DFT results

Task: estimate the PBEsol result for SrAgCuSi2 (I-4m2, #119).
Answer: average DOS within approximately ±0.2 eV of the Fermi level 0.311 states/eV per atom, G_VRH 51.72 GPa, isotropic Young's modulus in the Voigt–Reuss–Hill (VRH) scheme 130.1 GPa, C11 156.6 GPa, C12 35.69 GPa and C13 66.24 GPa

Q: What does DD-RSH-CAM give for ScAlO3 (scandium aluminate) (R3c, #161)?
A: The calculated smallest valence-to-conduction band gap at the same k-point is 8.393 eV.

Q: What does PBEsol+DMFT give for Ba3PdO4 (I4/mmm, #139)?
A: The calculated energy band gap is 2.60 eV.

Q: What does r2SCAN give for ZrTaRu2 (P4/mmm)?
A: The average DOS within approximately ±0.2 eV of the Fermi level is 0.744 states/eV per atom.

Measurements on InS (orthorhombic, Pnnm) find a = 4.451, b = 10.65, c = 3.946 Å (single crystal, 275 K, single-crystal X-ray diffraction, on the paper's own axes). Measurements on unstrained InS (Pnnm) find a density of 5.18 g/cm³.
Task: estimate the r2SCAN result for InS (Pnnm) (-3% biaxial strain in the (010) plane).
Answer: a 4.566 angstrom, unit-cell parameter b 10.78 angstrom, c-axis length 3.844 angstrom, density 5.153 g/cc, average nearest-neighbour interatomic distance 2.533 angstrom and d_min(S–first shell) 2.533 angstrom

Q: What does HSE06 give for CdGa4Bi4Te (R3m, #160) (+3% (11-20) biaxial strain)?
A: The V/N is 34.2 Å^3/atom.

Task: estimate the r2SCAN result for Ni2PtPd (P4/mmm).
Answer: formation enthalpy -0.05 eV/atom

Task: estimate the r2SCAN result for CdAs2 (cadmium diarsenide) (I4122, #98) (-4.5% (110) biaxial strain).
Answer: V/N 23.8 Å^3/atom

Task: estimate the HSE06 result for In2Al2NSb3 (P3m1).
Answer: lowest zone-center optical phonon frequency (negative if imaginary) 30.26 cm⁻¹

Q: What does LDA give for PbSnSSe (R3m, #160) (+1.6% [1-100] uniaxial strain)?
A: The energy difference ΔE with respect to the unstrained lattice is 1.249 meV/atom and the applied uniaxial stress (σ > 0 for tension) is 1.015 GPa.

Q: What does r2SCAN give for Cs2Te (caesium telluride) (Fm-3m, #225) (remark: without LO-TO splitting)?
A: The highest Γ-point phonon frequency is 73 cm⁻¹.

Task: estimate the HSE06 result for NiZrF6 (Fm-3m, #225) (-0.75% (001) biaxial strain).
Answer: largest on-site spin moment 1.817 μB, energy difference ΔE with respect to the unstrained lattice 1.340 meV/atom and mean biaxial stress (tension positive) -1.820 GPa

Q: What does PBEsol give for CdIr2Ge2 (I4/mmm) (remark: without LO-TO splitting)?
A: The highest Γ-point phonon frequency is 336 cm⁻¹.

Task: estimate the PBEsol result for V2PdAgS4 (P-3m1, #164).
Answer: formation enthalpy -0.81 eV/atom

Task: estimate the PET-MAD-S 1.6 (machine-learned potential) result for Zn3Hg3Se2S4 (Cm, #8) (remark: without LO-TO splitting).
Answer: highest Γ-point phonon frequency 312 cm⁻¹

Q: What does LDA give for YCd (R-3m, #166)?
A: The average DOS within approximately ±0.4 eV of the Fermi level is 0.982 states/eV per atom.